Calculated properties

Experimentally, BeCl2 (Ibam) has a volume of 22.58 Å³/atom (diffraction). At the MS2 level, alpha-beryllium dichloride shows a V/N of 25.4 A^3/atom.
At the DFT-LDA level, Cu3 Li1 S4 Ti1 [P4̄3m, cubic] shows a V/N of 17.0 A^3/atom.
According to OFR2, pyrite-type zinc disulfide has a V/N of 17.2 A^3/atom.
As measured, Hg3 Te4 Tl2 (C2/c) has a volume of 31.42 Å³/atom (293 K, diffraction). At the SCAN level, Hg3 Te4 Tl2 [C2/c, monoclinic] shows a V/N of 33.2 A^3/atom.
Experimentally, ZnF2 (P42/mnm) has a volume of 11.56 Å³/atom (diffraction). According to OFR2, rutile zinc(II) fluoride [P4₂/mnm, tetragonal] has a V/N of 11.5 A^3/atom.
In the lab, Sb2Te2Se (R-3m) shows a volume of 30.32 Å³/atom (302 K, diffraction). According to vdW-DF-cx, tetradymite-type Sb₂Te₂Se has a V/N of 30.1 A^3/atom.
At the vdW-DF2 level, Ba3 Se7 Th1 [Imm2, orthorhombic] shows a V/N of 34.7 A^3/atom.
As measured, TlGaSe2 (C2/c) has a volume of 28.00 Å³/atom (diffraction). According to optB88-vdW, monoclinic thallium gallium selenide has a V/N of 28.7 A^3/atom.
According to optB88-vdW, LaNi [Cmcm] has a V/N of 22.7 A^3/atom.
In the lab, Sn (Fd-3m) shows a volume of 34.19 Å³/atom (diffraction). According to vdW-DF3-opt2, alpha-elemental tin [Fd3̄m, cubic] has a V/N of 35.9 A^3/atom.
When LiMnPO4 (Pnma) is measured, the volume is 10.81 Å³/atom (diffraction). According to PBE+D3, lithium manganese(II) phosphate [Pnma, orthorhombic] (remark: D3 may have made this false) has a V/N of 10.7 A^3/atom.
Experimentally, SnNb2O6 (C2/c) has a volume of 12.87 Å³/atom (diffraction). According to MS2, foordite tin niobate has a V/N of 13.0 A^3/atom.